First-principles data

LaCuP (space group P6₃/mmc, hexagonal) was studied in sX-LDA, where its computed band-gap energy equals 0.00 eV.
Within vdW-DF-cx, Zr₂W₂C₃ (space group R3̄m, rhombohedral) is found to have a N(E) within ~0.2 eV of EF of 0.370 states/eV per atom.
Within r2SCAN+rVV10, 6H-cadmium iodide (space group P3m1, trigonal) is found to have a softest optical mode frequency at q = 0 (negative if unstable) of 14.05 cm⁻¹.
Zr₂CuAl₂ (space group P4/mbm, tetragonal) was studied in hybrid DFT (HSE06), where its N(E) within ~0.2 eV of EF equals 0.371 states/eV per atom.
GeSe₂ (germanium diselenide) (space group C222₁, orthorhombic) (keeping the SiSe₂ lattice) was studied in hybrid DFT (HSE06), where its computed band-gap energy equals 2.22 eV. In the lab, unstrained GeSe2 (amorphous, glass) shows an optical gap of 2.24 eV (approximate).
Within DFT (r2SCAN), BaPdZnGa (space group R3m, rhombohedral) is found to have a N(E) within ~0.2 eV of EF of 0.493 states/eV per atom, a ⟨vF⟩ of 5.868 10⁵ m/s, a Drude ħω_p (rms average over x, y and z) of 4.835 eV, an in-plane Drude plasma frequency of 5.715 eV, a ρ × λ (directional average) of 16.43 10⁻¹⁶ Ω m² and a bulk resistivity × MFP, basal plane of 12.17 10⁻¹⁶ Ω m².
Ca₄Pt₂FeNiN₂ (space group I4/mmm, tetragonal) (-0.8% (001) biaxial strain) was studied in MACE-MPA-0 (machine-learned potential) (remark: without LO-TO splitting), where its highest phonon wavenumber at q = 0 (without LO–TO splitting) equals 753 cm⁻¹.
Within DFT (r2SCAN), HfSnGe₂O₈ (space group Imm2, orthorhombic) (remark: doubtful: two programs disagree under PBEsol) is found to have an average lattice thermal conductivity at 300 K of 9.110 W/mK and an average lattice thermal conductivity of the isotopically pure crystal at 300 K of 9.212 W/mK.
Within hybrid DFT (HSE06), NbAl5 (space group P6322) (remark: doubtful: it includes the strain energy of another functional's geometry) is found to have an enthalpy of formation of -0.26 eV/atom.
CuCNS (space group P63mc) (+0.5% biaxial strain in the (10-10) plane) was studied in DFT (PBEsol), where its static k value equals 5.6.
Within DFT (PBEsol), PtCu3 (space group Pm-3m) is found to have a V/N of 12.3 Å3/atom.
MnFeSi₈ (space group Cmmm, orthorhombic) was studied in HSE12, where its magnetization M equals 0.25 Bohr magnetons per atom.
ScNiZn₄ (space group P6̄m2, hexagonal) (keeping the YNiZn₄ lattice) was studied in AM05, where its N(E) within ~0.2 eV of EF equals 0.581 states/eV per atom.
BaLaCuO₄ (space group I4mm, tetragonal) (+2% (001) biaxial strain) was studied in DFT (PBEsol), where its softest optical mode frequency at q = 0 (negative if unstable) equals 82.91 cm⁻¹.
Within HSE06+D3(BJ), YInS₃ (space group Cm, monoclinic) is found to have a V/N of 24.3 Å3/atom.
Ga₂AlSb₃ (space group I4̄m2, tetragonal) was studied in DFT (PBEsol), where its computed band-gap energy equals 0.36 eV.
Within DFT-LDA, ordered MgSi₀.₅Ge₀.₅O₃ (space group R3, rhombohedral) (remark: doubtful: it includes the strain energy of another functional's geometry) is found to have an enthalpy of mixing ΔH_mix from the R3̄ end members MgGeO₃ and MgSiO₃ of 5.667 meV per atom.
Ge₂SiC (space group Pmm2, orthorhombic) (+3% (001) biaxial strain) was studied in sX-LDA, where its computed band-gap energy equals 0.00 eV.
chalcopyrite copper gallium sulfide was studied in PET-OMat-S (machine-learned potential), where its V/N equals 19.1 Å3/atom. In the lab, it shows a volume of 18.75 Å³/atom (diffraction).
CsCl-type AuMg (+0.75% (001) biaxial strain) was studied in EAM (force field), where its V/N equals 19.0 Å3/atom. In the lab, unstrained AuMg (Pm-3m) shows a volume of 17.48 Å³/atom (diffraction).
Within rVV10, ordered Si₀.₂₅Ge₀.₇₅S₂ (space group P1, triclinic) is found to have a bulk modulus B0 of 19 GPa.
Within DFT-LDA, Cu3AsS4 (space group P-43m) (+2% uniaxial strain along [110]) is found to have a N(E) within ~0.2 eV of EF of 0.332 states/eV per atom.
Within rev-vdW-DF2, Ta₇Mo (space group Cmmm, orthorhombic) (-1.6% (010) biaxial strain) is found to have a N(E) within ~0.2 eV of EF of 1.186 states/eV per atom.
KGaH₂ (space group Cmcm, orthorhombic) was studied in DFT (PBEsol), where its V/N equals 17.5 Å3/atom.
ordered W₀.₇₅Mo₀.₂₅ (space group Cmmm, orthorhombic) was studied in DFT (PBEsol), where its softest optical mode frequency at q = 0 (negative if unstable) equals 97.42 cm⁻¹.
Within GAM, NiPtAl₂ (space group P4/mmm, tetragonal) is found to have a V/N of 13.5 Å3/atom.
Tl5Cl2Br3 (space group C2/m) was studied in DFT (r2SCAN), where its length of lattice vector a equals 15.45 angstrom, its b equals 4.662 angstrom, its c-axis length equals 11.35 angstrom, its D_calc equals 6.213 g/cm3, its mean nearest-neighbour distance equals 3.256 angstrom and its β (conventional cell) equals 119.4 deg.
V₄AuAlC₂ (space group P6̄m2, hexagonal) was studied in PET-OMat-S (machine-learned potential), where its enthalpy of formation equals -0.48 eV/atom.
Within DFT (PBEsol), AuRhCuZn (space group F4̄3m, cubic) is found to have a bulk modulus B0 of 188 GPa.
AcZn₂PN₄ (space group I4̄2m, tetragonal) (+1.5% (100) biaxial strain) was studied in hybrid DFT (HSE06), where its computed band-gap energy equals 2.58 eV.
Within SCAN, Li₅PTe (space group P4/mmm, tetragonal) is found to have a CBM effective mass of 0.41 m_e.
Within DFT (PBEsol), ZrMoN (space group P4/nmm) (+1% uniaxial strain along [110]) is found to have a dimensionless electron–phonon coupling λel-ph of 0.469 and an electron mean free path (EMFP) at 300 K of 7.402 nm.